Calculated properties

At the PBEsol level, cubic AlGe2TaO6 in Fm-3m, No. 225 shows an a-axis length of 7.654 Å, a crystallographic density Dx of 6.653 g/cm³ and an average nearest-neighbor distance of 2.043 Å. At the PBE level, orthorhombic Er3MnC4 in Immm, No. 71 shows an a-axis length of 3.713 Å, a b of 4.510 Å and a unit cell dimension c of 12.71 Å. According to PBEsol, Ba3HfZr2O9 in Cmmm (-1.5% biaxial strain in the (001) plane) has an a-axis length of 5.821 Å, a b of 17.46 Å, a unit cell dimension c of 4.212 Å, a crystallographic density Dx of 7.112 g/cm³, an average nearest-neighbor distance of 2.234 Å and a shortest O–neighbor distance in the first coordination shell of 2.045 Å. At the PBEsol level, NaLiMo2O4 in C2/m (+1.6% biaxial strain in the (100) plane) shows an a-axis length of 11.01 Å, a b of 2.856 Å, a unit cell dimension c of 5.151 Å, a crystallographic density Dx of 5.915 g/cm³, an average nearest-neighbor distance of 2.099 Å and a shortest O–neighbor distance in the first coordination shell of 2.053 Å. At the PBE+U level, orthorhombic CaNiSnO4 in Pnma, No. 62 shows an a-axis length of 11.29 Å, a b of 6.173 Å and a unit cell dimension c of 5.414 Å. At the PBE level, orthorhombic BC2N in Pmm2, No. 25 shows an a-axis length of 2.536 Å, a b of 2.564 Å, a unit cell dimension c of 3.642 Å, a crystallographic density Dx of 3.425 g/cm³ and an average nearest-neighbor distance of 1.551 Å. At the r2SCAN level, hexagonal Pd2Si in P63/mmc, No. 194 shows an a-axis length of 4.163 Å, a unit cell dimension c of 5.659 Å, a crystallographic density Dx of 9.422 g/cm³, an average nearest-neighbor distance of 2.532 Å, a shortest Pd–neighbor distance in the first coordination shell of 2.403 Å and a maximum first-shell Pd–neighbour separation r_max of 2.829 Å. In experiments on Pd2Si (hexagonal), the density is 9.462 g/cm³ (large cell with 96 formula units, X-ray density). At the PBE+D3(BJ) level, Na5AsF2 in P4/mmm (at 12 GPa) shows an a-axis length of 4.251 Å, a unit cell dimension c of 6.661 Å, a crystallographic density Dx of 3.144 g/cm³, an average nearest-neighbor distance of 2.227 Å and an average As-site bond length (12 nearest neighbors) of 2.882 Å. At the PBE level, monoclinic ZnP2O6 in C2/c, No. 15 shows an a-axis length of 9.992 Å, a b of 9.144 Å, a unit cell dimension c of 5.027 Å, a crystallographic density Dx of 3.426 g/cm³, an average nearest-neighbor distance of 1.587 Å and a conventional unit cell angle β of 109.5 degrees. Measurements on it find a = 9.734, b = 8.889, c = 4.963 Å (diffraction structure determination, on the paper's own axes). Measurements on ZnP2O6 (amorphous) find a density of 2.88 g/cm³ (melt-quenched glass). According to PBEsol, cubic ordered HgSe0.75S0.25 in P-43m, No. 215 has an a-axis length of 6.081 Å, a crystallographic density Dx of 7.911 g/cm³, an average nearest-neighbor distance of 2.600 Å, a shortest S–neighbor distance in the first coordination shell of 2.567 Å and a maximum first-shell S–neighbour separation r_max of 2.567 Å. According to PBEsol, orthorhombic AuSbSSe in Amm2, No. 38 has an a-axis length of 3.813 Å, a b of 3.782 Å, a unit cell dimension c of 11.78 Å, a crystallographic density Dx of 8.402 g/cm³, an average nearest-neighbor distance of 2.639 Å and a shortest Au–neighbor distance in the first coordination shell of 2.504 Å. At the PBE level, TiCrO3 in R32 (+1% biaxial strain in the (0001) plane) shows an a-axis length of 5.041 Å, a unit cell dimension c of 13.97 Å, a crystallographic density Dx of 4.790 g/cm³, an average nearest-neighbor distance of 2.000 Å, a shortest Cr–neighbor distance in the first coordination shell of 1.988 Å and a maximum first-shell Cr–neighbour separation r_max of 2.043 Å. At the PBEsol level, orthorhombic ordered Ga0.5Al0.25In0.25As0.75Sb0.25 in Pmm2, No. 25 (-1.5% isotropic strain within the (010) plane) shows an a-axis length of 4.080 Å, a b of 8.429 Å, a unit cell dimension c of 5.790 Å, a crystallographic density Dx of 5.235 g/cm³, an average nearest-neighbor distance of 2.499 Å and a shortest Al–neighbor distance in the first coordination shell of 2.460 Å. At the PBEsol level, trigonal GaVCGe in P3m1, No. 156 (P = 4.5 GPa) (remark: doubtful) shows an a-axis length of 3.070 Å, a unit cell dimension c of 14.19 Å, a maximum first-shell C–neighbour separation r_max of 2.000 Å and a volumetric strain of -6.770 %. At the PBE level, orthorhombic V2TaMoO8 in Cmmm, No. 65 (-0.75% strain applied along the [100] axis) shows an a-axis length of 6.557 Å, a b of 6.712 Å, a unit cell dimension c of 5.965 Å, a crystallographic density Dx of 6.411 g/cm³, an average nearest-neighbor distance of 1.979 Å and a shortest Mo–neighbor distance in the first coordination shell of 1.959 Å. According to PBEsol, cubic SrTiO3 (P = 3 GPa) has an a-axis length of 3.876 Å, a crystallographic density Dx of 5.234 g/cm³, an average nearest-neighbor distance of 2.098 Å, a shortest Ti–neighbor distance in the first coordination shell of 1.938 Å, a maximum first-shell Ti–neighbour separation r_max of 1.938 Å and a volumetric strain of -1.550 %. As measured, SrTiO3 (Pm-3m) at ambient pressure has a = 3.905 Å. As measured, SrTiO3 (tausonite, cubic perovskite, Pm-3m) at ambient pressure has a density of 5.12 g/cm³.